Simulation summary

We ran SCAN+rVV10 on LaAgCdSb2 (P3m1) ([11-20]–[1-100] shear strain: +4.5%) and found that its calculated minimum vertical band gap is 0.499 eV.
Experimentally, Ba2OTe (P4/nmm) has an optical gap of 2.93 eV (for light polarised perpendicular to c, at an unstated temperature, by optical absorption, on a thin flake of a single crystal). When Ba2OTe (P4/nmm) (in the unit cell of Sr2OTe) is calculated with DFT-HSE06, the calculated minimum vertical band gap is 2.288 eV.